First-principles data

1. rhombohedral Ga2B5N6P (R3m): DFT (r2SCAN) unit-cell edge length a 2.848 Å, unit cell dimension c 49.33 Å, density ρ 4.434 g/cc, avg. NN distance rNN 1.633 Å
2. tetragonal Co2CeP2 (I4/mmm): DFT-PBEsol (remark: doubtful) unit-cell edge length a 3.834 Å, unit cell dimension c 9.414 Å, density ρ 7.676 g/cc, avg. NN distance rNN 2.381 Å [experimental value: a = 3.894, c = 9.599 Å (295 K, powder X-ray diffraction)]
3. tetragonal TiSiC2 (P-4m2), +2% uniaxial strain along [001]: DFT (r2SCAN) unit-cell edge length a 3.162 Å, unit cell dimension c 9.444 Å, density ρ 3.516 g/cc, avg. NN distance rNN 1.951 Å, minimum first-shell coordination distance d_min of C 1.906 Å, maximum first-shell C–neighbour separation r_max 2.047 Å
4. CoSiP2 (C2): DFT (r2SCAN) unit-cell edge length a 4.969 Å, unit-cell edge length b 4.974 Å, unit cell dimension c 5.321 Å, density ρ 3.762 g/cc, avg. NN distance rNN 2.179 Å, Co–neighbour distance averaged over the 4 closest atoms 2.153 Å
5. monoclinic P (P2/m): r2SCAN+D3(BJ) unit-cell edge length a 4.485 Å, unit-cell edge length b 3.288 Å, unit cell dimension c 5.566 Å, density ρ 2.583 g/cc, avg. NN distance rNN 2.208 Å, cell angle beta (conventional cell) 103.9 degrees [experimental value: P (white (cubic), I-43m): density 1.82 g/cm³]
6. rhombohedral Zn3Hg2S5 (R3m), -1% uniaxial strain along [11-20]: hybrid DFT (HSE06) unit-cell edge length a 3.964 Å, unit cell dimension c 49.22 Å, density ρ 5.676 g/cc, avg. NN distance rNN 2.386 Å, minimum first-shell coordination distance d_min of S 2.333 Å, maximum first-shell S–neighbour separation r_max 2.523 Å
7. ZrNiAl-type AlPdY: DFT-PBEsol (remark: doubtful) unit-cell edge length a 7.069 Å, unit cell dimension c 4.026 Å [experimental value: a = 7.22, c = 3.943 Å (300 K, X-ray powder diffraction)]
8. ScBiO4 (P2/c): DFT (r2SCAN) unit-cell edge length a 4.904 Å, unit-cell edge length b 5.804 Å, unit cell dimension c 5.323 Å, density ρ 6.972 g/cc, avg. NN distance rNN 2.078 Å, cell angle beta (conventional cell) 91.30 degrees
9. orthorhombic Sn2In2Cu (Fmm2): DFT-PBEsol unit-cell edge length a 4.425 Å, unit-cell edge length b 4.569 Å, unit cell dimension c 22.38 Å, density ρ 7.790 g/cc, avg. NN distance rNN 2.953 Å, Cu–neighbour distance averaged over the 12 closest atoms 2.947 Å
10. monoclinic GaAl3Fe2 (C2), -0.5% biaxial strain in the (001) plane: DFT (r2SCAN) unit-cell edge length a 4.561 Å, unit-cell edge length b 7.696 Å, unit cell dimension c 4.822 Å, density ρ 5.828 g/cc, avg. NN distance rNN 2.485 Å, minimum first-shell coordination distance d_min of Ga 2.496 Å
11. MgV2Te4 (C2/m): DFT (r2SCAN) unit-cell edge length a 14.83 Å, unit-cell edge length b 4.003 Å, unit cell dimension c 6.760 Å, density ρ 5.825 g/cc, avg. NN distance rNN 2.761 Å, cell angle beta (conventional cell) 115.3 degrees
12. orthorhombic ZnBeI4 (I222): HSE06+D3 unit-cell edge length a 6.228 Å, unit-cell edge length b 6.417 Å, unit cell dimension c 11.66 Å, density ρ 4.149 g/cc, avg. NN distance rNN 2.459 Å, I–neighbour distance averaged over the 2 closest atoms 2.524 Å
13. monoclinic Zn2PdLa2 (C2/m): DFT-PBEsol unit-cell edge length a 6.756 Å, unit-cell edge length b 9.633 Å, unit cell dimension c 4.616 Å, density ρ 7.798 g/cc, avg. NN distance rNN 2.743 Å, La–neighbour distance averaged over the 15 closest atoms 3.390 Å
14. ScInAl2N4 (P2/m), at 4 GPa: DFT (r2SCAN) unit-cell edge length a 5.228 Å, unit-cell edge length b 3.044 Å, unit cell dimension c 5.305 Å, density ρ 5.618 g/cc, avg. NN distance rNN 2.101 Å, minimum first-shell coordination distance d_min of Al 2.057 Å
15. Pd3Cu5 (Cmmm), +0.8% uniaxial strain along [001]: DFT (r2SCAN) unit-cell edge length a 6.917 Å, unit-cell edge length b 7.690 Å, unit cell dimension c 3.871 Å, density ρ 10.28 g/cc, avg. NN distance rNN 2.563 Å, minimum first-shell coordination distance d_min of Pd 2.540 Å
16. tetragonal Zr2Si (I4/mcm): DFT (r2SCAN) unit-cell edge length a 6.628 Å, unit cell dimension c 5.299 Å, density ρ 6.007 g/cc, avg. NN distance rNN 2.768 Å, minimum first-shell coordination distance d_min of Si 2.649 Å, maximum first-shell Si–neighbour separation r_max 2.828 Å [experimental value: a = 6.568 Å (CuAl2 type), density 5.8 g/cm³]
17. tetragonal Zn2Cu4Y (I4/mmm), +2.25% biaxial strain in the (001) plane: DFT (r2SCAN) unit-cell edge length a 6.536 Å, unit cell dimension c 4.884 Å, density ρ 7.544 g/cc, avg. NN distance rNN 2.521 Å, minimum first-shell coordination distance d_min of Y 2.873 Å, maximum first-shell Y–neighbour separation r_max 3.003 Å
18. trigonal AlB2N3 (P3m1), at 10 GPa: DFT (r2SCAN) unit-cell edge length a 2.721 Å, unit cell dimension c 6.703 Å, density ρ 3.502 g/cc, avg. NN distance rNN 1.579 Å, minimum first-shell coordination distance d_min of B 1.510 Å, maximum first-shell B–neighbour separation r_max 1.656 Å
19. monoclinic BaSiSe3 (C2/m): hybrid DFT (HSE06) unit-cell edge length a 11.52 Å, unit-cell edge length b 9.414 Å, unit cell dimension c 5.444 Å, density ρ 4.538 g/cc, avg. NN distance rNN 2.465 Å, cell angle beta (conventional cell) 94.36 degrees
20. rhombohedral Bi2Te3: r2SCAN+D3(BJ) unit-cell edge length a 4.391 Å, unit cell dimension c 31.41 Å, density ρ 7.605 g/cc, avg. NN distance rNN 3.098 Å, smallest separation between any bismuth atom and another atom 3.059 Å [experimental value: a = 4.376, c = 30.39 Å (trigonal), density 7.73 g/cm³ (tetradymite)]
21. tetragonal LiBSe2 (I-42d), at 3 GPa: DFT (r2SCAN) unit-cell edge length a 5.612 Å, unit cell dimension c 8.618 Å, density ρ 4.300 g/cc, avg. NN distance rNN 2.166 Å, minimum first-shell coordination distance d_min of Li 2.493 Å, maximum first-shell Li–neighbour separation r_max 2.493 Å
22. rhombohedral Hg7Se6Te (R3m), at 0.5 GPa: DFT (r2SCAN) unit-cell edge length a 4.398 Å, unit cell dimension c 75.42 Å, density ρ 7.910 g/cc, avg. NN distance rNN 2.676 Å, minimum first-shell coordination distance d_min of Hg 2.641 Å, maximum first-shell Hg–neighbour separation r_max 2.829 Å
23. orthorhombic BiSbO3 (Pna2_1), +1.5% uniaxial strain along [100]: DFT (r2SCAN) unit-cell edge length a 5.625 Å, unit-cell edge length b 12.65 Å, unit cell dimension c 5.015 Å, density ρ 7.049 g/cc, avg. NN distance rNN 2.018 Å, minimum first-shell coordination distance d_min of Sb 1.964 Å
24. orthorhombic Mg2RaSeS2 (Immm): DFT (r2SCAN) unit-cell edge length a 4.231 Å, unit-cell edge length b 5.326 Å, unit cell dimension c 13.31 Å, density ρ 4.624 g/cc, avg. NN distance rNN 2.669 Å